First-principles data

Calculations on Bi2SnTi6 (space group P-62m, no. 189) with AM05 yield a volume of 19 Å³/atom.
Calculations on Al4Pt2Ti (space group R-3m, no. 166) with DFT (PBEsol) yield a volume of 16 Å³/atom.
With HSE06 hybrid DFT, we obtain for ClCsO2 (space group Cmcm, no. 63) (-3% equibiaxial strain in (100)) a volume of 23 Å³/atom.
With PET-OMat-S (machine-learned potential), we obtain for MgLaPd (space group P-62m) a volume of 24 Å³/atom.
With DFT-LDA, we obtain for Ga3Mn2 (space group P-3m1, no. 164) (-2.4% equibiaxial strain in (0001)) a volume of 13 Å³/atom.
With SevenNet-l3i5+D3(BJ) (machine-learned potential), we obtain for Mg2SnTe4 (space group I-42m, no. 121) (remark: doubtful: it relaxed to a cell whose proportions differ from the given one's by over 8%) a volume of 33 Å³/atom.
Calculations on PdRh (space group I41/amd, no. 141) (+3% strain applied along the [001] axis) with TM yield a volume of 14 Å³/atom.
With MS-B86bl, we obtain for 4H-silicon carbide (space group P63mc, no. 186) (initial space group P63mc, form 2) a volume of 10 Å³/atom. In the lab, SiC (R3m) shows a volume of 10.33 Å³/atom (diffraction).
Calculations on GaInS3 (space group P61, no. 169) with DFT (PBEsol) yield a volume of 23 Å³/atom.
With DFT (PBEsol), we obtain for SrPbF6 (strontium hexafluoroplumbate) (space group R-3, no. 148) a volume of 22 Å³/atom. Measurements on SrPbF6 (P42/mmc) find a volume of 15.20 Å³/atom (diffraction).
With DFT (PBEsol), we obtain for BiLu2Sb (space group R-3m, no. 166) a volume of 28 Å³/atom.
With DFT (PBEsol), we obtain for Ni2Si3V (space group Ibam, no. 72) a volume of 13 Å³/atom.
With optB88-vdW, we obtain for hcp Fe (space group P63/mmc) (+2% uniaxial strain along [1-100]) a volume of 10 Å³/atom. In experiments on unstrained Fe (Im-3m), the volume is 11.64 Å³/atom (10 K, diffraction).
Calculations on Ti5W4Ir (space group P4/mmm) with r2SCAN meta-GGA yield a volume of 16 Å³/atom.
With PET-OMat-S (machine-learned potential), we obtain for Ga7N2P5 (space group I-4m2) (+0.75% uniaxial strain along [001]) a volume of 18 Å³/atom.
Calculations on Co3Ta (space group R-3m, no. 166) with DFT (PBEsol) yield a volume of 12 Å³/atom. In the lab, it shows a volume of 12.21 Å³/atom (diffraction).
Calculations on CoGeNi3Si3 (space group R3, no. 146) (+3% equibiaxial strain in (0001)) with SevenNet-l3i5 (machine-learned potential) yield a volume of 12 Å³/atom.
With r2SCAN meta-GGA, we obtain for zinc-blende GeSi (+2% strain applied along the [001] axis) a volume of 22 Å³/atom.
Calculations on YRu12B6 (space group R-3m) with MACE-MPA-0 (machine-learned potential) yield a volume of 13 Å³/atom.
Calculations on Cd3Te8Zn5 (space group R3m, no. 160) (P = 1.5 GPa) with bond-order (force field) yield a volume of 29 Å³/atom.
Calculations on CoNi3TaZr (space group Cc, no. 9) with EAM (force field) yield a volume of 13 Å³/atom.
With SevenNet-l3i5+D3(BJ) (machine-learned potential), we obtain for BBe2F2KO3 (space group R-3c, no. 167) a volume of 12 Å³/atom. In experiments on BBe2F2KO3 (R-3c), the volume is 11.77 Å³/atom (298 K, diffraction).
Calculations on MAX-phase InNZr2 with SevenNet-0 (machine-learned potential) yield a volume of 18 Å³/atom.
Calculations on Ca2CoPdZn (space group Imm2, no. 44) with PET-OMat-S (machine-learned potential) yield a volume of 20 Å³/atom.